DFT results

| crystal | symmetry | case | expt. | theory | electron-phonon resistivity at 300 K [uOhm cm] |
|---|---|---|---|---|---|
| HfCuGa | P-6m2 | - | - | r2SCAN meta-GGA | 21.7 |
| Ba | Im-3m | - | resistivity = 36 μΩ cm (293 K) | r2SCAN meta-GGA | 24.8 |
| Pt2AuCu5 | I4/mmm | - | - | DFT (PBEsol) | 3.2 |
| CaCuGeSi2 | I4mm | fixed CaPtGeSi2 cell | - | DFT (PBEsol) | 19.5 |
| HfRhPt | P63/mmc | - | - | DFT (PBEsol) | 44.7 |
| VMo | Cmm2 | - | - | r2SCAN meta-GGA | 9.9 |
| fluorite-type LuH2 | Fm-3m | - | resistivity = 9.3 μΩ cm (cubic fluorite, 295 K, four-probe resistivity) | DFT (PBEsol) | 11.5 |
| B31 NiSi | - | under uniaxial strain of +1.5% in the [010] direction | unstrained NiSi (Pnma): resistivity = 14 μΩ cm | r2SCAN meta-GGA | 8.7 |
| ZrPt2Cu | I4/mmm | - | - | DFT (PBEsol) | 9.9 |
| AuPd | P-6m2 | - | AuPd (alloy, Fm-3m): resistivity = 23.53 μΩ cm (293 K, recommended value from a critical evaluation of measurements) | r2SCAN meta-GGA | 5.6 |
| TiPdGe | P-6m2 | - | - | r2SCAN meta-GGA | 25.2 |
| Ir2AuZn4 | Cmmm | - | - | r2SCAN meta-GGA | 7.1 |
| W2IrCo | P4/mmm | fixed W2IrRh cell | - | DFT (PBEsol) | 13.4 |
| Ca2PtRh3 | R-3m | - | - | r2SCAN meta-GGA | 23.4 |
| Ti2WAl | P4/mmm | - | - | DFT (PBEsol) | 23.4 |
| Nb2PtAl3 | P63/mmc | fixed Nb2NiAl3 cell | - | r2SCAN meta-GGA | 13.1 |